rhombohedral Al2 C1 N1 O1 Sc1 (No. 166) by DFT-r2SCAN => K0 192 GPa
trigonal Al4 C4 Ti1 (No. 164) by DFT-r2SCAN => total magnetic moment per atom 0.00 Bohr magnetons per atom
orthorhombic Hf1 Si1 W1 (No. 62), (210)-oriented surface by r²SCAN+rVV10 => surface formation energy 2.64 J/m²
rhombohedral Bi1 In1 Te2 (No. 166) by r²SCAN+rVV10 => Λ50 at 300 K (phonon BTE, r2SCAN) 9.4 nm, four-phonon scattering rate of heat-carrying phonons normalized to their total rate at 300 K (Boltzmann equation, r2SCAN functional) 16.1 %
tetragonal Cu4 Gd3 O2 P4 (No. 139) by r²SCAN+U (remark: the magnetic order is undecided) => largest local moment 7.00 μB, magnetization 0.00 T, magnitude of the spin polarization at the Fermi level 0.00 %, energy gain of the FM state over the most stable alternative spin configuration -4 meV per magnetic atom
cubic Laves phase LuCo₂ (No. 227) by DFT-r2SCAN => volume 14.6 Å³ per atom; vs observed: volume = 15.06 Å³/atom (diffraction)
Na2ZnSi3O8 (P21), wavelength: 193, thickness: 2000, diameter: 80, bias: 5, gap: HSE06, bands: semilocal, hole mobility: 0.27 by AMSET (on r²SCAN's bands) (remark: with an input set by hand) => photodiode electron mobility μn 20.9 cm2/V·s
rhombohedral S1 Sc2 Se1 (No. 160) by DFT-r2SCAN => ΔEf -1.98 eV per atom